Task: estimate the r2SCAN+rVV10 result for HfTa5Mo6 intermetallic (#71).
Answer: density ρ 13.74 g cm⁻³, energy above the convex hull of competing phases 34 meV/atom, cohesive energy 7.19 eV atom⁻¹ and density of states at the Fermi energy 0.82 per eV per atom

Q: What does Ziman's formula (on r2SCAN's electron-phonon coupling, with PBEsol's spin-orbit correction) give for the scandium hafnium nitride ScHf4N5 (#87)?
A: The relative increase in electron-phonon resistivity with temperature at 300 K in r²SCAN (spin-orbit correction included, if any) is 0.428 % per K.

As measured, MgScAlO4 (R-3m) has a thermal conductivity of 4.2 W/(m K) (295 K, laser flash). As measured, MgScAlO4 (R-3m) has a thermal conductivity of 6.2 W/(m K) (295 K, dc heated bar).
Q: What does DFT (r2SCAN) give for the magnesium scandium aluminum oxide MgScAlO4 (#160)?
A: The κph,a (300 K, r2SCAN BTE) is 26.22 W/(m·K), the b-axis lattice thermal conductivity at 300 K from the Boltzmann transport equation with r2SCAN is 26.22 W/(m·K), the lattice thermal conductivity along the c axis at 300 K (BTE, r2SCAN) is 17.93 W/(m·K), the Λ at κ_cum/κL = 0.5 (r2SCAN phonon BTE, 300 K) is 82.0 nm, the isotropic average of the lattice thermal conductivity tensor at 300 K without isotopic disorder (phonon Boltzmann equation, r2SCAN meta-GGA) is 23.61 W/(m·K) and the r2SCAN BTE 4ph share of heat-carrying phonon scattering at T = 300 K is 5.4 %.

Task: estimate the DFT (r2SCAN) result for LiSb2Te4 (R-3m).
Answer: spin polarization of the current (negative for minority spin) 0.00 %, minimum plasma frequency over all directions 2.84 eV, ħω_p (largest principal component) 3.43 eV, ρ × λ 26.8 10⁻¹⁶ Ω m², (ρλ)_min (best transport axis) 24.4 10⁻¹⁶ Ω m² and ρλ along the worst axis 33.3 10⁻¹⁶ Ω m²

Task: estimate the hybrid DFT (HSE06) result for GaSi3C3N (Pm).
Answer: computed band gap 3.60 eV

Q: What does DFT (PBEsol) give for fluorite-type CoSi2 (Fm-3m) (wavelength: 633, thickness: 10)?
A: The CIE b* is -15, the chroma is 15, the flat-surface solar absorptance is 43 %, the T_vis (daylight, 10 nm thick film) is 50 %, the width of the hyperbolic energy window is 0.00 eV and the 633 nm reflectivity contrast between light polarizations is 0 points.

Q: What does r2SCAN+rVV10 give for dihafnium selenide (Hf2Se) (#194)?
A: The density ρ is 11.68 g cm⁻³, the energy above the convex hull of competing phases is -40 meV/atom, the cohesive energy is 6.31 eV atom⁻¹ and the density of states at the Fermi energy is 0.35 per eV per atom.

Q: What does r2SCAN+U give for alpha-vanadium oxysulfate (#85) (remark: the magnetic order is undecided)?
A: The total magnetic moment per atom is 0.14 μB/atom.

Q: What does DFT (r2SCAN) give for the (001) CuHgAuSiS4 surface (#82) (remark: perhaps lowered by a distortion)?
A: The surface energy per unit area is 0.86 J m⁻².

Q: What does r2SCAN+rVV10 give for the (110) surface of Mg2CdZnS4 (I-42m)?
A: The surface energy per unit area is 0.71 J m⁻².

Task: estimate the hybrid DFT (HSE06) result for the gadolinium mercury oxide Gd2HgO4 (#12).
Answer: Λ50 at 300 K (phonon BTE, HSE06) 51.5 nm and relative weight of the four-phonon channel in the scattering of phonons that carry heat, from HSE06-based Boltzmann transport at 300 K 6.8 %

Q: What does the Boltzmann equation for a metal (on r2SCAN's electron-phonon coupling, with PBEsol's spin-orbit correction) give for Tl7Pb5 (Pmm2)?
A: The electron MFP at 300 K (r²SCAN, incl. SOC correction if any) is 3.2 nm, the ρph(300 K) from r2SCAN with any SOC correction is 59.84 micro-ohm cm, the 300 K resistivity of 8-nm-wide square nanowires from r2SCAN, corrected for spin-orbit interaction where applicable is 70.3 micro-ohm cm, the Drude relaxation time at 300 K (r2SCAN, with any spin-orbit correction) is 3.0 fs, the ratio of the largest to the smallest principal resistivity is 1.08 and the smallest principal value of the phonon-limited resistivity tensor at 300 K is 58.35 micro-ohm cm.

Q: What does hybrid DFT (HSE06) give for La4O4Se2S (#38)?
A: The computed band gap is 2.53 eV.

Task: estimate the r2SCAN+rVV10 result for Ag2CdSiTeSe3 (#8).
Answer: density ρ 5.64 g cm⁻³, energy above the convex hull of competing phases 62 meV/atom and cohesive energy 3.23 eV atom⁻¹

Task: estimate the r2SCAN+rVV10 result for the potassium indium oxide KInO (#12).
Answer: shear modulus G 17 GPa and elastic modulus 43 GPa

Q: What does DFT (r2SCAN) give for Ta6IrAu intermetallic (#200)?
A: The bulk modulus is 237 GPa.

Q: What does AMSET without the carriers' screening of phonons (r2SCAN's bands fitted to HSE06's, with spin-orbit coupling) give for LaY3S6 (P21/m)?
A: The μe (AMSET, 600 K) is 9 cm²/Vs, the AMSET power factor at 600 K and optimal electron doping is 2.7 μW/(cm K²), the Seebeck coefficient calculated with AMSET at 600 K and an electron concentration of 10¹⁹ cm⁻³ is -327 uV/K, the ZT at optimal n-type doping (T = 600 K, assumed κL) is 0.15, the electron drift mobility along the second-best axis at T = 600 K from AMSET is 8 cm²/Vs and the polar optical phonon scattering rate of electrons in the pure crystal at 600 K is 269.9 per ps.

Task: estimate the DFT (r2SCAN) result for the lithium tin hydride Li4Sn2H (#65).
Answer: total magnetic moment per atom 0.00 μB/atom

Q: What does r2SCAN+rVV10 give for SrHg2Sn2 intermetallic (#12)?
A: The mean atomic volume is 27.6 Å³/atom.

When Y3Al5O12 (Ia-3d) is measured, the thermal conductivity is 0.13 W/(cm K) (garnet, single crystal).
Q: What does Boltzmann equation in r2SCAN give for YAG (yttrium aluminum garnet) (#230)?
A: The fractional contribution of intermode tunnelling to κph at T = 300 K from the phonon Boltzmann equation in r2SCAN is 11.46 %, the lattice thermal conductivity anisotropy ratio κ_max/κ_min at 300 K (BTE, r2SCAN) is 1.00, the lowest directional κL at 300 K (r2SCAN, phonon BTE) is 9.56 W/(m·K), the mean relative phonon linewidth at 300 K (r2SCAN) is 1.2 % and the average lattice thermal conductivity at 300 K (r2SCAN) is 9.56 W/(m·K).

Q: What does DFT (r2SCAN) give for the tantalum manganese boride TaMn2B4 (#71)?
A: The maximum magnetic moment on an individual atom is 2.36 μ_B, the spontaneous magnetization is 0.88 T, the abs(P(EF)) is 19 % and the energy advantage of parallel spin alignment over the best alternative arrangement is 61 meV per magnetic atom.

Task: estimate the DFT (r2SCAN) result for W3Mo intermetallic (#225).
Answer: rms electron velocity at the Fermi level 8.75 10⁵ m/s, plasma frequency along the a axis 7.18 eV, plasma energy along the b direction 7.18 eV and plasma frequency along the c axis 7.18 eV

Q: What does hybrid DFT (HSE06) give for thallium(I) tungstate (Tl2WO4) (#5)?
A: The computed minimum direct band gap is 4.35 eV.

Q: What does Boltzmann equation in r2SCAN+rVV10, with Cu's mass set to 200 give for Cu2BeGeTe4 (I-4) (temperature: 300, mass of: Cu, mass: 200.0)?
A: The r2SCAN Boltzmann-transport lattice thermal conductivity κ_lat at 300 K, averaged over x, y and z, with the mass of one element artificially changed is 5.05 W/(m·K), the maximum directional κL at 300 K from the r2SCAN phonon Boltzmann transport equation with one element's mass modified is 5.08 W/(m·K), the smallest principal component of the lattice thermal conductivity tensor at 300 K from the Boltzmann transport equation with r²SCAN and a modified mass for one element is 4.99 W/(m·K), the ratio of κph along the most conductive direction to that along the least conductive at 300 K with one element assigned a different mass (Boltzmann transport, r²SCAN meta-GGA) is 1.02, the mean phonon thermal conductivity of the isotopically pure crystal at 300 K from the Boltzmann transport equation in r2SCAN, with the mass of one element altered is 5.10 W/(m·K) and the mean relative phonon linewidth at 300 K (BTE, r2SCAN, one element's mass changed) is 1.20 %.